Computed values

At the HSE06 hybrid DFT level, CsTl4F5 in C2/m shows a theoretical minimum direct energy gap of 3.90 eV.

According to r²SCANh, RbAs3O4Cl2 in No. 1 has a theoretical minimum direct energy gap of 4.79 eV, a mass density of 3.31 g/cm³ and a signed distance to the hull of all other phases (positive above) of 40 meV per atom.

At the r2SCAN meta-GGA level, Cs2P4O11 in No. 5 shows a theoretical minimum direct energy gap of 5.89 eV.

At the HSE06 hybrid DFT level, Na2Hg3S4 in No. 2 shows a theoretical minimum direct energy gap of 3.04 eV.

According to r²SCANh, LaYS3 in No. 62 has a theoretical minimum direct energy gap of 1.72 eV, a mass density of 4.59 g/cm³ and a signed distance to the hull of all other phases (positive above) of 9 meV per atom. In experiments on LaYS3 (P21/m), the band gap is 2.0 eV (at an unstated temperature).

According to DFT (PBE), LiH3F4 in R32 has a theoretical minimum direct energy gap of 7.97 eV.

At the DFT (PBE) level, ZrO2 in No. 63 shows a theoretical minimum direct energy gap of 4.36 eV. Measurements on ZrO2 (monoclinic, P21/c) find a smallest direct gap of 5.3 eV (electron energy loss spectroscopy).

According to HSE06 hybrid DFT, Ba2OSe in No. 166 has a theoretical minimum direct energy gap of 2.93 eV.